We ran DFT (PBEsol) on a neutral silicon vacancy (V_Si) in GeSiO₄ (Cmmm, No. 65) (24-atom supercell, elemental reference states) and found that its formation energy is 14.32 eV.
We ran DFT (r2SCAN) on the (010) surface of Sr₃P₄ (Fdd2, No. 43) (4.3 Å thick) and found that its electron affinity is 1.67 eV.
We ran PET-OMat-S (machine-learned potential) on a 2D sheet of Ta₃NbS₈ and found that its highest zone-centre vibration of the computed cell is 387.3 cm⁻¹.
When TaMoSe4 (Cm) is calculated with r2SCAN+D3(BJ), the density of states within about 0.2 eV of the Fermi level is 0.504 states/eV per atom.
We ran r2SCAN+D3(BJ) on a 2D sheet of Hf₃Se₅S (P31m, No. 157) (layer count 2) (remark: doubtful: the k-points may have missed a band edge, or a crossing of bands) and found that its calculated smallest direct gap is 1.710 eV.
We ran DFT (PBE) on the (100) surface of LaIr2As2 (P4/nmm) (6.5 Å film) and found that its work function is 3.87 eV.
We ran DFT (PBEsol) on LiAgCl2 (P4/mmm) and found that its mean electronic relative permittivity is 4.258 and its long-wavelength refractive index (mean over directions) is 2.063.
When the (001) surface of HfP (Fm-3m) (15.7 Å film) is calculated with PET-OMAD-S (machine-learned potential), the surface energy is 0.79 J/m².
When a tantalum dopant on a molybdenum site (Ta_Mo) in MnB₂MoO₆ (R3̄, No. 148) (substituted fraction x = 1/4) is calculated with DFT (PBEsol), the lattice constant a is 4.739 Å, the lattice constant c is 15.03 Å, the mean distance from the doped site to its 6 nearest neighbours is 1.995 Å and the change in volume per atom is 1.192 %.
When a 2D sheet of ZrPtS₂Se₂ (Pm, No. 6) (layer count 2) is calculated with r2SCAN+rVV10 (remark: doubtful), the electron affinity is 5.53 eV.
We ran r2SCAN+rVV10 on SnGe2Si5 (Amm2) (remark: doubtful: it includes the strain energy of another functional's geometry) and found that its energy of mixing from Ge3Si5 and Sn3Si5 in the Amm2 structure is 13.35 meV/atom.
We ran DFT (r2SCAN) on ScTe (P63/mmc) and found that its density of states within about 0.4 eV of the Fermi level is 0.618 states/eV per atom.
We ran HSE06@PBE on the (100) surface of Ga₃Al₂P₂As₃ (Imm2, No. 44) (8.0 Å thick) (remark: doubtful: the k-points may have missed a band edge, or a crossing of bands) and found that its calculated band gap is 1.88 eV.
We ran DFT (PBE) on face-centered cubic Co and found that its volume is 11.0 Å³ per atom. Measurements on Co (Fm-3m) find a volume of 11.13 Å³/atom (diffraction).
When the (112̄0) surface of Cd₅S₃SeTe (R3m, No. 160) (4.2 Å thick) is calculated with PBE+D3(BJ), the electron affinity is 3.65 eV.
When a neutral C vacancy in SiC (I-4m2) (under -1.2% of biaxial strain in the (001) plane, 32-atom cell) is calculated with BLYP, the calculated widest gap near the Fermi level is 0.538 eV and the calculated gap between filled and empty levels is 0.273 eV. Experimentally, undoped SiC (4H, P63mc) has a band gap of 3.27 eV.
When Zr3Ti4N7 (Immm) is calculated with DFT-LDA, the density of states within about 0.4 eV of the Fermi level is 0.362 states/eV per atom.
When the (11-20) surface of L11 CoPt (R-3m) (5.3 Å film) is calculated with DFT (PBEsol), the surface energy is 2.37 J/m².
When a neutral lithium antisite on the antimony site (Li_Sb) in Li₃Sb (Pm3̄m, No. 221) (supercell of 32 atoms, under lithium-rich conditions) is calculated with DFT (r2SCAN), the formation energy is -1.75 eV.
We ran DFT (PBEsol) on a neutral aluminum antisite on the gallium site (Al_Ga) (site 3 of 5) in Ga₅AlAs₆ (P1, No. 1) (24-atom supercell, elemental reference states) and found that its formation energy is -0.24 eV.
When the (100) surface of InAl₂Sb₃ (Imm2, No. 44) (6.7 Å thick) is calculated with DFT (r2SCAN), the mean distance to the nearest neighbour is 2.693 Å, the distance between the film's outermost nuclei is 5.113 Å and the shortest distance between two atoms is 2.647 Å.
When HfSnSiGeO₈ (Imm2, No. 44) is calculated with DFT (PBE), the energy of mixing from Sn2SiGeO8 and Hf2SiGeO8 in the Immm structure is 10.45 meV/atom.
When a chlorine dopant on a nitrogen site (Cl_N) (site 5 of 6) in TiTa₂Nb₃N₆ (P3m1, No. 156) (4.17% Cl-doped) is calculated with DFT (r2SCAN), the density of states within about 0.4 eV of the Fermi level is 0.214 states/eV per atom.
When a bismuth dopant on a germanium site (Bi_Ge) in LiGeTaO₅ (C2/c, No. 15) (substituted fraction x = 1/4) is calculated with DFT (PBEsol), the lattice constant a is 7.707 Å, the lattice constant b is 8.219 Å, the lattice constant c is 7.604 Å, the mean distance from the doped site to its 4 nearest neighbours is 2.102 Å and the change in volume per atom is 3.036 %.
When Li2AgPb (F-43m) is calculated with DFT-LDA (remark: doubtful: it includes the strain energy of another functional's geometry), the formation energy is -0.33 eV per atom.
When a (100) film of NbAsP (about 8 Å thick (on the ordered crystal's own axes), with Sb for the outermost As) is calculated with DFT-LDA, the work function is 3.97 eV.
We ran DFT (PBEsol) on Ba₂SrTi₃O₉ (Cmmm, No. 65) and found that its formation energy is -3.27 eV per atom.
We ran PET-MAD-S 1.6 (machine-learned potential) on a zirconium dopant on a tantalum site (Zr_Ta) in Ta₃Pb (Pm3̄n, No. 223) (substituted fraction x = 1/24) and found that its substitution energy is -0.46 eV.
We ran DFT (PBEsol) on Sb substituting for Mg in KMgScN2 (P-4m2) (1 in 8) and found that its mean distance from the doped site to its 4 nearest neighbours is 2.242 Å and its change in volume per atom is 4.223 %.
We ran DFT (PBE) on an antimony dopant on a germanium site (Sb_Ge) in tetragonal GeO₂ (biaxial ε∥ = -2% on (001), doping level 1/8) and found that its lattice constant a is 4.396 Å, its lattice constant c is 3.055 Å, its mean distance from the doped site to its 6 nearest neighbours is 2.002 Å and its change in volume per atom is 3.563 %.
When a neutral molybdenum interstitial (Moᵢ) in 2H-MoSe₂ (24-site supercell) is calculated with r2SCAN+rVV10, the calculated gap between filled and empty levels is 0.000 eV.
We ran DFT (PBE) on a neutral Al vacancy (site 3 of 8) in Al8P3As5 (R3m) (48-atom cell) (remark: doubtful: the moment doesn't fit the electron count, so bands are partly filled on this k-mesh) and found that its net spin moment of the cell is 1.676 μB and its largest spin moment on one atom is 0.398 μB.